{"compound": "Sc2Ba2O5", "space_group": "Pbam", "method": "HSE06", "unit-cell parameter a [Å]": 5.966, "length of lattice vector b [Å]": 11.81, "lattice parameter c [Å]": 3.978}
{"compound": "Mg2Si", "space_group": "Fm-3m", "system": "point defect Co_{Mg}, 1 of 16 replaced", "method": "PBEsol", "unit-cell parameter a [Å]": 6.251, "average distance from the dopant site to its 4 nearest neighbors [Å]": 2.478, "relative change in volume per atom [%]": -3.487}
{"compound": "Zn3HgBe2Te6", "space_group": "Cm", "system": "point defect S_{Te} (site 6 of 6), 1 of 18 replaced", "method": "r2SCAN", "unit-cell parameter a [Å]": 15.85, "length of lattice vector b [Å]": 4.204, "lattice parameter c [Å]": 10.08, "average distance from the dopant site to its 4 nearest neighbors [Å]": 2.322, "relative change in volume per atom [%]": -2.026}
{"compound": "SnPb7S6Se2", "space_group": "P2/m", "system": "point defect As_{S} (next to 4 Pb and 2 Sn), 1 of 12 replaced", "method": "r2SCAN", "unit-cell parameter a [Å]": 7.396, "length of lattice vector b [Å]": 4.209, "lattice parameter c [Å]": 14.18, "average distance from the dopant site to its 6 nearest neighbors [Å]": 2.966, "relative change in volume per atom [%]": 0.097}
{"compound": "SnTiHfS6", "space_group": "P3m1", "method": "r2SCAN+D3(BJ)", "unit-cell parameter a [Å]": 3.574, "lattice parameter c [Å]": 17.52}
{"compound": "Al2AuZr2", "space_group": "C2/m", "system": "point defect Cd_{Au}, 1 of 6 replaced", "method": "r2SCAN", "unit-cell parameter a [Å]": 10.34, "length of lattice vector b [Å]": 4.211, "lattice parameter c [Å]": 9.904, "average distance from the dopant site to its 4 nearest neighbors [Å]": 2.629, "relative change in volume per atom [%]": 0.564}
{"compound": "Ca2AgZn4Ge3", "space_group": "P-4m2", "method": "PBEsol", "unit-cell parameter a [Å]": 4.147, "lattice parameter c [Å]": 10.83}
{"compound": "ZnHgCdSe3", "space_group": "P1", "system": "point defect In_{Hg} (site 2 of 2), 1 of 4 replaced", "method": "r2SCAN", "unit-cell parameter a [Å]": 4.237, "length of lattice vector b [Å]": 6.951, "lattice parameter c [Å]": 11.33, "average distance from the dopant site to its 4 nearest neighbors [Å]": 2.674, "relative change in volume per atom [%]": 1.389}
{"compound": "InAl3P2As2", "space_group": "P3m1", "system": "Se substituting for P (next to 1 Al and 3 In), 1 in 18", "method": "r2SCAN", "unit-cell parameter a [Å]": 4.015, "lattice parameter c [Å]": 13.21, "average distance from the dopant site to its 4 nearest neighbors [Å]": 2.625, "relative change in volume per atom [%]": 0.386}
{"compound": "Zr5AgIn3", "space_group": "P63/mcm", "method": "r2SCAN", "unit-cell parameter a [Å]": 8.754, "lattice parameter c [Å]": 5.952}
{"compound": "TaO", "space_group": "Pm-3m", "method": "r2SCAN", "unit-cell parameter a [Å]": 4.209, "calculated density [g/cm3]": 13.16, "nearest-neighbor distance averaged over all atoms [Å]": 2.104, "shortest interatomic contact [Å]": 2.104}
{"compound": "GaCd2AgS4", "space_group": "Pmn21", "system": "point defect Bi_{S} (site 3 of 3), 1 of 16 replaced", "method": "HSE06", "unit-cell parameter a [Å]": 8.248, "length of lattice vector b [Å]": 7.022, "lattice parameter c [Å]": 6.715, "average distance from the dopant site to its 4 nearest neighbors [Å]": 2.805, "relative change in volume per atom [%]": 2.657}
{"compound": "SnAuPt6", "space_group": "P4/mmm", "system": "point defect Ga_{Au}, 1 of 4 replaced", "method": "r2SCAN", "unit-cell parameter a [Å]": 3.996, "lattice parameter c [Å]": 7.989, "average distance from the dopant site to its 12 nearest neighbors [Å]": 2.781, "relative change in volume per atom [%]": -0.573}
{"compound": "AuK3Se2", "space_group": "R-3c", "method": "HSE06", "unit-cell parameter a [Å]": 8.986, "lattice parameter c [Å]": 18.31, "expt.": "a = 8.903, c = 18.09 Å (diffraction)"}
{"compound": "RhF3", "space_group": "Fd-3m", "system": "point defect O_{F}, 8.33% O substitution", "method": "HSE06", "unit-cell parameter a [Å]": 10.27, "average distance from the dopant site to its 2 nearest neighbors [Å]": 1.861, "relative change in volume per atom [%]": -0.805}
{"compound": "Zn2IrRuMg2", "space_group": "Pm", "method": "r2SCAN", "unit-cell parameter a [Å]": 3.004, "length of lattice vector b [Å]": 4.328, "lattice parameter c [Å]": 6.943, "calculated density [g/cm3]": 8.904, "nearest-neighbor distance averaged over all atoms [Å]": 2.663, "mean Mg–neighbor distance (12 nearest neighbors) [Å]": 2.767}